{"compound": "Pt₂Ni₃", "space_group": "Immm", "method": "PBEsol", "spin polarisation near the Fermi level [%]": -59.04}
{"compound": "Sc₄Pd₄SnPb", "space_group": "P4/mnc", "method": "r2SCAN", "volume [Å³ per atom]": 19}
{"compound": "Ta₂GaC MAX phase", "method": "GAM", "volume [Å³ per atom]": 14}
{"compound": "D03 Fe₃Si", "method": "r2SCAN+SOC", "net magnetic moment [μB per atom]": 1.5, "experimental value": "saturation moment per atom = 1.2 μB (saturation magnetization)"}
{"compound": "InAl₃STe₅", "space_group": "Cm", "method": "r2SCAN+rVV10", "mean electron effective mass [electron masses]": 0.31}
{"compound": "Sc₂IrNi₂Pt", "space_group": "C2/c", "system": "strained +2.25% in shear between [001] and [010]", "method": "HSE06", "density of states within about 0.4 eV of the Fermi level [states/eV per atom]": 0.597, "energy relative to the unstrained cell [meV/atom]": 1.795, "shear stress [GPa]": 1.676}
{"compound": "PtS", "space_group": "P4₂/mmc", "system": "(001) plane strained biaxially by +1.5%, remaining dimensions unchanged", "method": "GW (G₀W₀@PBE)", "calculated smallest direct gap [eV]": 1.169, "experimental value": "unstrained PtS (P42/mmc): band gap = 0.64 eV (thermal gap)"}
{"compound": "CdHgSSe", "space_group": "Ima2", "system": "(001) plane strained biaxially by +3%, remaining dimensions unchanged", "method": "Stillinger-Weber (force field)", "energy relative to the unstrained cell [meV/atom]": 18.58, "mean in-plane stress, positive in tension [GPa]": 3.557}
{"compound": "ordered GeTe₀.₅S₁.₅", "space_group": "C2", "system": "+0.5% [010] uniaxial strain", "method": "HSE06", "longest distance from Ge to its first shell of neighbours [Å]": 2.240}
{"compound": "Ti3MoCu3", "space_group": "R3m", "system": "at 1.5 GPa", "method": "r2SCAN", "volume [Å³ per atom]": 15}
{"compound": "YLuSi₂", "space_group": "Amm2", "method": "PET-OMat-S (machine-learned potential)", "volume [Å³ per atom]": 21}
{"compound": "double perovskite Pb₂FeMoO₆", "system": "fixed Ba₂FeMoO₆ cell", "method": "r2SCAN", "mean distance to the nearest neighbour [Å]": 2.150, "mean distance from the Pb site to its 12 nearest neighbours [Å]": 2.853}
{"compound": "HfSiC₂", "space_group": "P6₃mc", "method": "B3LYP", "calculated band gap [eV]": 2.3}
{"compound": "AgRhGeS₄", "space_group": "Imma", "method": "WC", "hole mass (harmonic mean over directions) [m_e]": 0.603}
{"compound": "Mn3Fe2Pd", "space_group": "P3m1", "method": "PET-OMat-S (machine-learned potential)", "remark": "not the ground state", "lowest optical phonon at the zone centre (negative if imaginary) [cm⁻¹]": 73.26}
{"compound": "Pd₆Cu₂B", "space_group": "Fm3̄m", "system": "+1% (001) biaxial strain", "method": "r2SCAN", "density [g/cm³]": 10.29, "mean distance to the nearest neighbour [Å]": 2.203, "shortest distance from Cu to its first shell of neighbours [Å]": 2.798, "longest distance from Cu to its first shell of neighbours [Å]": 2.833, "strain normal to the (001) plane [%]": -1.455}